In experiments on KClO4 (Pnma), the refractive index is 1.4724 (at 589 nm, tabulated value at the sodium D line).
Task: estimate the DFT-r2SCAN result for barite-type potassium chlorate(VII) (remark: of the electrons alone, at long wavelengths).
Answer: optical refractive index 1.48 and optical anisotropy Δn 0.00391

Task: estimate the PBE+D3 result for m-gallium(II) telluride (remark: of the electrons alone, at long wavelengths).
Answer: optical refractive index 3.37 and optical anisotropy Δn 0.187

Experiment gives AlAs (F-43m) a refractive index of 3.2 (sphalerite, at 540 nm).
Q: What does DFT-r2SCAN give for cubic aluminum arsenide (remark: of the electrons alone, at long wavelengths)?
A: The optical refractive index is 2.87 and the optical anisotropy Δn is 0.000.

Q: What does RPBE give for InI (indium(I) iodide) in Cmcm (remark: it relaxed far from the starting structure; of the electrons alone, at long wavelengths)?
A: The optical refractive index is 2.05 and the optical anisotropy Δn is 0.544.

As measured, HoFeO3 (Pnma) has a size of the birefringence of 0.042 (orthorhombic perovskite, at 633 nm).
Task: estimate the DFT-PBEsol result for HoFeO3 (holmium orthoferrite) in Pnma (remark: of the electrons alone, at long wavelengths).
Answer: optical refractive index 3.96 and optical anisotropy Δn 0.401

Task: estimate the BLYP result for kyawthuite (bismuth antimonate) in C2/c (remark: of the electrons alone, at long wavelengths).
Answer: optical refractive index 2.35 and optical anisotropy Δn 0.199

As measured, Mg2Sn (Fm-3m) has a refractive index of 4.2 (at 550 nm, approximate value).
Q: What does DFT-HSE06 give for antifluorite Mg2Sn in Fm-3m (on the r2SCAN structure) (remark: on the structure from r²SCAN, of the electrons alone, at long wavelengths)?
A: The optical refractive index is 3.96 and the optical anisotropy Δn is 0.000.

In the lab, LiBaF3 (Pm-3m) shows a refractive index of 1.5 (at 589 nm).
Q: What does r2SCAN with independent particles and G0W0's gap, at long wavelengths give for inverse perovskite lithium barium fluoride (on the r2SCAN structure)?
A: The optical refractive index is 1.51 and the optical anisotropy Δn is 0.000.